{"formula": "rhombohedral AlCaPtSr(11-20)", "sg": "R3m, #160", "case": "slab thickness = 6.5 Å", "xc": "PBEsol", "work function φ [eV]": 3.10}
{"formula": "Mg2Pd3Sn2", "sg": "R3m", "case": "(11-20) surface, 11.2 Å film", "xc": "optPBE-vdW", "work function φ [eV]": 4.41}
{"formula": "AsHf6Sb2", "case": "(10-10) slab, around 13 Å in thickness, indices relative to the ordered structure's axes, outermost Hf exchanged for Nb", "xc": "PBEsol", "work function φ [eV]": 4.10}
{"formula": "IrIn", "sg": "C2/m", "case": "(100) surface, 17.4 Å film", "xc": "LDA", "remark": "doubtful: the cells may differ in a second way, such as a distortion that only some of them made, so their differences needn't come from the stated change", "work function φ [eV]": 4.56}
{"formula": "Pd3Ge", "sg": "Pnma", "case": "(010) surface, 3.9 Å film", "xc": "HISS", "work function φ [eV]": 4.46}
{"formula": "tetragonal TaTi8(110)", "sg": "I4/mmm, #139", "case": "slab thickness = 12.2 Å", "xc": "HSEsol", "work function φ [eV]": 3.94}
{"formula": "La2Ni3Si2", "case": "(001) slab, around 12 Å in thickness, indices relative to the ordered structure's axes, outermost Ni exchanged for Cu", "xc": "HSE06", "work function φ [eV]": 3.49}
{"formula": "hexagonal HfSiTi(10-10)", "sg": "P-62m, #189", "case": "slab thickness = 18.0 Å", "xc": "r2SCAN+SOC", "work function φ [eV]": 3.84}
{"formula": "PdNi", "case": "(11-20) film, about 8 Å thick, with Pt for the outermost Pd", "xc": "GAM", "work function φ [eV]": 4.87}
{"formula": "Ag5Al", "sg": "Cmmm", "case": "(010) surface, 18.1 Å film", "xc": "SOGGA", "work function φ [eV]": 4.27}
{"formula": "PdAgS4", "sg": "P2/c", "case": "(010) surface, 7.7 Å film", "xc": "N12", "work function φ [eV]": 4.99}
{"formula": "B19 MoRh(001)", "sg": "Pmma, #51", "case": "slab thickness = 4.8 Å", "xc": "r2SCAN", "work function φ [eV]": 5.09}
{"formula": "cubic SbSe8V4(001)", "sg": "F-43m, #216", "case": "slab thickness = 10.2 Å", "xc": "HSE06", "remark": "doubtful", "work function φ [eV]": 5.39}
{"formula": "tetragonal BaPtTi(101)", "sg": "P4/nmm, #129", "case": "slab thickness = 11.6 Å", "xc": "r2SCAN+SOC", "work function φ [eV]": 3.10}
{"formula": "RuCo5Al6", "sg": "Cmmm", "case": "(010) surface, 6.0 Å film", "xc": "PBEsol", "work function φ [eV]": 4.88}
{"formula": "hexagonal Mo2NiRu3(11-20)", "sg": "P-6m2, #187", "case": "slab thickness = 8.2 Å", "xc": "PBEsol", "work function φ [eV]": 4.30}
{"formula": "K5LiSb2", "sg": "R-3m", "case": "(10-10) surface, 8.6 Å film", "xc": "HISS", "work function φ [eV]": 2.53}
{"formula": "tetragonal ordered Zr0.8Ti0.2Zn(110)", "sg": "P4/mmm, #123", "case": "slab thickness = 9.2 Å", "xc": "r2SCAN", "work function φ [eV]": 4.05}
{"formula": "orthorhombic Nb2Pd(100)", "sg": "Fmmm, #69", "case": "slab thickness = 7.2 Å", "xc": "r2SCAN", "work function φ [eV]": 3.76}
{"formula": "hexagonal platinum ditelluride", "sg": "P63mc, #186", "case": "ultrathin sheet, 3 ML", "xc": "rVV10", "remark": "doubtful", "work function φ [eV]": 4.53, "experiment": "PtTe2 (1T, P-3m1): work function 4.65 eV (single crystal, (001) face, ultraviolet photoelectron spectroscopy)"}
{"formula": "tetragonal AgGe2Hf(100)", "sg": "P4/nmm, #129", "case": "slab thickness = 5.8 Å", "xc": "PBEsol", "work function φ [eV]": 4.42}
{"formula": "tetragonal Ir2NiO6(001)", "sg": "P42/mnm, #136", "case": "slab thickness = 9.2 Å", "xc": "LDA", "remark": "doubtful", "work function φ [eV]": 5.29}
{"formula": "cubic tantalum dihydride(111)", "sg": "Fm-3m, #225", "case": "slab thickness = 15.6 Å", "xc": "r2SCAN", "work function φ [eV]": 4.00}
{"formula": "LaPtAlSi2", "sg": "I4mm", "case": "(100) surface, 10.9 Å film", "xc": "BEEF-vdW", "work function φ [eV]": 4.01}
{"formula": "monoclinic HfNi2Te3(110)", "sg": "C2/m, #12", "case": "slab thickness = 11.2 Å", "xc": "optPBE-vdW", "work function φ [eV]": 4.81}
{"formula": "monoclinic Al2GaMg2(001)", "sg": "P2/m, #10", "case": "slab thickness = 13.8 Å", "xc": "PBEsol", "work function φ [eV]": 4.20}
{"formula": "tetragonal ordered Hf1.5Zr0.5Rh(110)", "sg": "P4/mmm, #123", "case": "slab thickness = 6.9 Å", "xc": "BEEF-vdW", "work function φ [eV]": 4.04}
{"formula": "Sc2Pt2Ga", "case": "(100) film, about 8 Å thick (on the ordered crystal's own axes)", "xc": "optPBE-vdW", "work function φ [eV]": 4.35}
{"formula": "tetragonal GeIn4S3(100)", "sg": "I4/mmm, #139", "case": "slab thickness = 5.6 Å", "xc": "r2SCAN", "remark": "doubtful", "work function φ [eV]": 4.48}
{"formula": "rhombohedral Au4In2Sb(11-20)", "sg": "R-3m, #166", "case": "slab thickness = 9.0 Å", "xc": "HSE12", "work function φ [eV]": 4.17}
{"formula": "WC-type ruthenium monoboride(11-20)", "case": "slab thickness = 7.1 Å", "xc": "r2SCAN+SOC", "work function φ [eV]": 4.27}
{"formula": "orthorhombic Ga4LaSc2(100)", "sg": "Immm, #71", "case": "slab thickness = 4.1 Å", "xc": "r2SCAN", "work function φ [eV]": 3.47}